{"compound": "L12 LaPd3", "space_group": "Pm-3m", "method": "DFT-LDA", "remark": "doubtful: it includes the strain energy of another functional's geometry", "formation energy from the elements [eV per atom]": -0.7}
{"compound": "Nb6SiC2N3", "space_group": "Amm2, orthorhombic", "method": "r2SCAN meta-GGA", "formation energy from the elements [eV per atom]": -0.6}
{"compound": "SnSTe", "space_group": "Pm, monoclinic", "system": "nanosheet, 1 layer", "method": "PET-OMAD-S (machine-learned potential)", "remark": "doubtful: it includes the strain energy of another functional's geometry", "formation energy from the elements [eV per atom]": -0.2}
{"compound": "TaNb7C2N2", "space_group": "Pm, monoclinic", "method": "DFT (PBEsol)", "formation energy from the elements [eV per atom]": -0.8}
{"compound": "ordered Hf0.5Ti0.5N", "space_group": "Pmmn, orthorhombic", "method": "DFT (PBE)", "formation energy from the elements [eV per atom]": -1.7}
{"compound": "Sn5C4Ge", "space_group": "I-4", "method": "DFT (PBE)", "formation energy from the elements [eV per atom]": 0.7}
{"compound": "Hf2MoWO10", "space_group": "Cm", "method": "DFT (PBEsol)", "formation energy from the elements [eV per atom]": -2.6}
{"compound": "SnSi11", "space_group": "Cm, monoclinic", "method": "r2SCAN meta-GGA", "formation energy from the elements [eV per atom]": 0.1}
{"compound": "L10 NiPt", "space_group": "P4/mmm", "method": "r2SCAN meta-GGA", "remark": "doubtful: it includes the strain energy of another functional's geometry", "formation energy from the elements [eV per atom]": -0.1, "expt.": "Pt0.5Ni0.5 (alloy, Fm-3m): formation enthalpy = -9.264 kJ/mol (298 K, solid solution, from solid Pt and Ni)"}
{"compound": "CdNi2Br6", "space_group": "C2/m, monoclinic", "system": "nanosheet, 1 layer", "method": "rev-vdW-DF2", "formation energy from the elements [eV per atom]": -0.7}
{"compound": "TaNbRe2Si8", "space_group": "P-1, triclinic", "method": "LAK", "remark": "doubtful: it includes the strain energy of another functional's geometry", "formation energy from the elements [eV per atom]": -0.3}
{"compound": "Y3TiCd5Si6", "space_group": "P31m, trigonal", "method": "PET-OMat-S (machine-learned potential)", "formation energy from the elements [eV per atom]": -0.3}
{"compound": "anatase hafnium dioxide", "method": "DFT (PBE)", "formation energy from the elements [eV per atom]": -3.5, "expt.": "HfO2 (P21/c): formation enthalpy = -1145 kJ/mol, or -3.955 eV/atom (298 K, Barin thermochemical tables)"}
{"compound": "strontium dibromide (SrBr2)", "space_group": "Pnma, orthorhombic", "method": "PET-OMat-S (machine-learned potential)", "formation energy from the elements [eV per atom]": -2.3, "expt.": "SrBr2 (P4/n): formation enthalpy = -715.9 kJ/mol (298 K)"}
{"compound": "Y4Sc2AlInN8", "space_group": "P1", "method": "DFT (PBE)", "formation energy from the elements [eV per atom]": -1.3}
{"compound": "HfTiTaNbB8", "space_group": "Pmmm, orthorhombic", "method": "DFT (PBEsol)", "formation energy from the elements [eV per atom]": -0.9}